Computed values

Within LDA, B2AlP2Sb (P3m1) (remark: doubtful: the gap is so narrow that the bands may be inverted) is found to have a hole effective mass (harmonic mean over directions) of 0.287 m0.
Within PBE, rock salt niobium(IV) carbide (Fm-3m) (+1% (001) biaxial strain) is found to have an atomic volume of 11.4 Å³ per atom. In experiments on unstrained NbC (Fm-3m), the volume is 11.16 Å³/atom (diffraction).